DFT results

We ran PBE+D3(BJ) on a sheet of Bi2S3 and found that its electron affinity χ is 5.53 eV. When monoclinic intermetallic Ni2PtPd (No. 12) (biaxially strained by -1% in the (001) plane) is calculated with PBEsol, the largest Pt–ligand distance in the first coordination shell is 2.677 Å and the strain component in the direction normal to (001) is 1.071 %. Experimentally, unstrained HfSiO4 (I41/amd) has a highest zone-centre phonon of 1018 cm⁻¹ (Raman spectroscopy). We ran PET-MAD-S 1.6 (machine-learned potential) on hafnon (hafnium orthosilicate) (uniaxially strained by +1.2% along [100]) (remark: without LO-TO splitting) and found that its top zone-centre optical mode is 993 cm-1. Experimentally, unstrained YTaO4 (phase not stated) has an optical gap of 5.0 eV (luminescence excitation spectrum). When YTaO4 (P21) (+1% biaxial strain in the (010) plane, other dimensions held) is calculated with r2SCAN, the calculated VBM–CBM gap is 3.65 eV. When monoclinic SnGe3O8 (No. 12) (uniaxially strained by +0.5% along [001]) is calculated with PET-OMat-S+D3(BJ) (machine-learned potential), the volume is 10.3 A^3/atom. When CuAu-type NaBi (pressurized to 0.5 GPa) is calculated with PBE, the D(E) averaged from about 0.2 eV below to about 0.2 eV above E_F is 0.352 states/eV per atom and the average band velocity magnitude at E_F is 10.79 10⁵ m/s. When orthorhombic strontium aluminum zirconium oxide SrAl2ZrO6 (No. 44) is calculated with PBEsol, the CBM effective mass is 1.17 m_0. We ran PBE+D3(BJ) on trigonal hafnium zirconium selenide Hf2ZrSe6 (No. 164) (biaxially strained by -1% in the (0001) plane) (remark: doubtful: the gap is so narrow that the bands may be crossed or inverted) and found that its calculated minimum direct band gap is 1.019 eV.